Simulation summary

Sr2Cu2ZnO2S2 in I4/mmm, No. 139
functional: HISS
theoretical minimum direct energy gap: 3.093 eV

CaCu2SiAs in I4mm, No. 107, on the lattice of CaPd2SiAs
functional: r²SCAN+rVV10
electronic DOS in a window of about ±0.2 eV centered on the Fermi energy: 0.219 states/eV per atom

L12-ordered Fe3Pt, +1.2% biaxial strain in the (110) plane
functional: r²SCAN
net magnetization: 2.33 Bohr magnetons per atom
experimental value: unstrained Fe0.75Pt0.25 (Pm-3m): saturation moment per atom 2.15 μB

Ba2ScZrO6 in Fm-3m, No. 225
functional: PBEsol
heat of formation: -3.13 eV per atom

HfPt3B in Pm-3m, No. 221
functional: HSE06
average volume per atom: 15.2 Å³ per atom

TiTaMnNi in F-43m, No. 216, -1% biaxial strain in the (001) plane
functional: HSE06
min. optical phonon freq. at Γ (imag. as negative): 154.8 1/cm

CsKPtH2 in R3m, on the lattice of CsRbPtH2
functional: HSE06
theoretical minimum direct energy gap: 3.264 eV

TaAu in P4/mmm, on the lattice of TaPt
functional: rMS-RPBEl
electronic DOS in a window of about ±0.2 eV centered on the Fermi energy: 0.655 states/eV per atom
average electron speed at the Fermi level: 6.523 10⁵ m/s

Mg2PbSe4 in I-42m, No. 121
functional: DD-r²SCANH
theoretical electronic band gap: 1.87 eV

Sr2HfPtO6 in C2/m, No. 12
functional: MS0
heat of formation: -2.66 eV per atom

Mo2VRh in P4/mmm, No. 123
functional: PBEsol
average volume per atom: 14.3 Å³ per atom

In2ZrCl6 in P-3m1
functional: rVV10
theoretical electronic band gap: 2.64 eV

KRbGeAs2 in Ima2, No. 46
functional: rev-vdW-DF2
remark: doubtful: it includes the strain energy of another functional's geometry
heat of formation: -0.40 eV per atom

CuAu2Zn in P4mm, No. 99
functional: PBEsol
remark: without LO-TO splitting
highest Γ-point phonon frequency: 188 1/cm

Cs2PdF6 in P-3m1, No. 164
functional: PBEsol
heat of formation: -2.15 eV per atom

Ag2P2O7 in C2/m, No. 12
functional: HSE06
heat of formation: -1.40 eV per atom